r2SCAN gives rock-salt rubidium chloride (Fm-3m) a theoretical E_g of 5.7 eV. As measured, it has a band gap of 8.2 eV (rocksalt, 80 K, direct, Γ15(3/2)-Γ1 interband threshold, optical absorption).

vdW-DF-cx gives niobium metal (P = 2 GPa) a theoretical E_g of 0.0 eV. Measurements on Nb (Im-3m) at ambient pressure find a band gap of 0 eV (a metal, no gap).

SCAN predicts that Mo3Si (Pm-3n) (on the lattice of V3Si) has a theoretical E_g of 0.0 eV. In experiments on unstrained Mo3Si (Pm-3n), the band gap is 0 eV (a metal, no gap).

WC predicts that rock-salt SrSe (Fm-3m) (at 8 GPa) has a theoretical E_g of 1.7 eV. Experimentally, SrSe (NaCl type, Fm-3m) at ambient pressure has a band gap of 3.81 eV (single crystal, 2 K, indirect, X conduction band to Γ valence band).

MS2 predicts that fluorite CdF2 (Fm-3m) (+2.4% biaxial strain in the (001) plane) has a theoretical E_g of 3.1 eV. Experiment gives unstrained CdF2 (Fm-3m) a band gap of 8.0 eV (approximate value).

HSE06@PBE gives CaCN2 (R-3m) a theoretical E_g of 4.8 eV.

PBE predicts that D022 vanadium trialuminide (uniaxially strained by +4.5% along [110]) has a theoretical E_g of 0.0 eV.

r2SCAN gives AlN2Sc (R-3m) a theoretical E_g of 0.9 eV.

PBEsol gives Ag2PbS2 (P-3m1) (remark: doubtful: the gap is so narrow that the bands may be crossed or inverted) a theoretical E_g of 0.1 eV.

PBE predicts that C4NbTa2V (P4/mmm) (constrained to the HfTa2VC4 lattice) has a theoretical E_g of 0.0 eV.

PBEsol predicts that omeiite (OsAs2) (Pnnm) has a theoretical E_g of 0.7 eV. In experiments on OsAs2 (Pnnm), the optical gap is 0.9 eV (298 K, diffuse reflectance).

LDA gives AsBaMg2Sb (C2/m) a theoretical E_g of 0.8 eV.

PBE gives antifluorite disodium selenide (Fm-3m) a theoretical E_g of 1.9 eV.

PBEsol predicts that carobbiite (potassium fluoride) has a theoretical E_g of 6.2 eV. Experimentally, KF (Fm-3m) has a band gap of 10.8 eV (rock salt, mostly low-temperature values).

PBEsol+SOC gives face-centered tetragonal indium metal (+1.5% biaxial strain parallel to (001)) a theoretical E_g of 0.0 eV. Experimentally, unstrained In (I4/mmm) has a band gap of 0 eV (a metal, no gap).

PBE0 gives zinc-blende boron monophosphide (F-43m) a theoretical E_g of 2.7 eV. When it is measured, the band gap is 2.0 eV (300 K).

HSEsol gives C4Si3Ti (P-4m2) (+2% biaxial strain parallel to (001)) a theoretical E_g of 1.8 eV.

PW91 gives face-centered cubic metallic lead a theoretical E_g of 0.0 eV. Experimentally, it has a band gap of 0 eV (a metal, no gap).

PBEsol gives NaPZn (F-43m) a theoretical E_g of 0.6 eV.

GW (G0W0 from PBE) predicts that AlB2P3 (Imm2) has a theoretical E_g of 1.1 eV.

LDA gives zinc-blende InP (F-43m) (+1% biaxial strain in the (111) plane) a theoretical E_g of 0.4 eV. When unstrained InP (F-43m) is measured, the band gap is 1.35 eV (300 K).

HSE06@PBE predicts that cubic diamond (carbon) (P = 12 GPa) has a theoretical E_g of 5.4 eV. In experiments on C (diamond, Fd-3m) at ambient pressure, the band gap is 5.4 eV (298 K).

PBE gives half-Heusler GeHfPt (uniaxially strained by +2.4% along [001]) a theoretical E_g of 1.1 eV.

HSE06@PBE gives dolomite (C2CaMgO6) (P = 4 GPa) a theoretical E_g of 7.3 eV.